Simulation summary

We ran LDA (VWN) on Al2 Ga1 N3 (P3m1) and found that its calculated band gap is 3.0 eV. When Al2 Ga1 N3 (alloy, P63mc) is measured, the band gap is 4.87 eV (film, optical transmittance and reflectance).

When CdI2-type HfSe₂ (biaxial ε_∥ = -1.5%, (0001) plane) is calculated with LDA, the lowest optical phonon at the zone centre (negative if imaginary) is 106.0 cm⁻¹.